First-principles data

SnZn2GeAsSb3 (space group P1), at p = 1 GPa by GGA-PBEsol => a-axis lattice constant 6.037 angstrom, b-axis lattice constant 6.049 angstrom, c 7.376 angstrom, mass per unit volume 5.745 g/cm^3, average nearest-neighbor distance ⟨d_NN⟩ 2.523 angstrom, shortest Sb–X distance (X in the first shell) 2.587 angstrom
AgCN (space group R3m), +1% equibiaxial strain in (11-20), other strain components zero by GW (G0W0 from PBEsol) => computed minimum direct band gap 6.107 eV
SnZr2S2Se4 (space group P3m1) by r²SCAN => harmonic average of the effective mass of holes over crystal directions 0.302 m₀
PbS (space group Amm2) by rev-vdW-DF2 => reflectivity at 589 nm 46.47 %, real refractive index (589 nm) 4.967, extinction coefficient k at 589 nm 1.230, real refractive index (193 nm) 0.900, extinction coefficient k at 193 nm 1.875; vs lab value: PbS (Fm-3m): refractive index 3.88 (at 413.3 nm)
AlCsS2 (space group C2/c), under uniaxial strain of -0.75% in the [010] direction by PET-OMAD-S (machine-learned potential) => volume per atom 29.9 Å³ per atom
CrIr2Zn (space group P4/mmm) by MACE-MPA-0 (machine-learned potential) => incompressibility 256 GPa
LuYSi2O7 (space group C2) by MACE-MPA-0 (machine-learned potential) => E_f -3.43 eV per atom
calcite-type GaBO3 by HSE06 => computed minimum direct band gap 6.242 eV, median optical transition energy 13.89 eV
AlB4N5 (space group I-4m2) by GFN1-xTB (tight binding) => elastic constant C33 547.3 GPa, elastic constant C44 226.1 GPa, ν_H 0.201, empirical Vickers hardness estimate 33.59 GPa, polycrystalline longitudinal sound velocity 13.27 km/s, transverse elastic wave velocity in the polycrystal 8.120 km/s
Cd6S5Se (space group P31m) by PET-OMat-S (machine-learned potential) => E_f -0.64 eV per atom
RuLaBa2O6 (space group R-3) by PBEsol+SOC => largest on-site spin moment 1.927 μB, largest absolute orbital contribution to an atom's magnetic moment 0.032 μB; vs lab value: RuLaBa2O6 (P-1): ordered moment 1.96 μB (powder, for Ru, neutron diffraction)
UPSe (space group P4/nmm) by rMS-RPBEl => magnetic moment 0.73 Bohr magnetons per atom; vs lab value: UPSe (I4/mmm): saturation moment per atom 0.3433 μB (5 K, spontaneous moment from easy-axis magnetisation)
BaAg2SnTeS2Se (space group P1) by SevenNet-l3i5 (machine-learned potential) => volume per atom 29.1 Å³ per atom
Cd2Ag3AsO6 (space group C2/m) by LDA => density of states within about 0.4 eV of the Fermi energy 0.179 states/eV per atom
ScCr2AlO6 (space group R3) by HSEsol => elastic constant C44 140.7 GPa, largest on-site spin moment 2.599 μB, ν_H 0.282, polycrystalline longitudinal sound velocity 9.314 km/s, transverse elastic wave velocity in the polycrystal 5.129 km/s, elastic Debye temperature θ_D 800.6 K
Cr2MgCl6 (space group C2/m) by r²SCAN => largest on-site spin moment 3.584 μB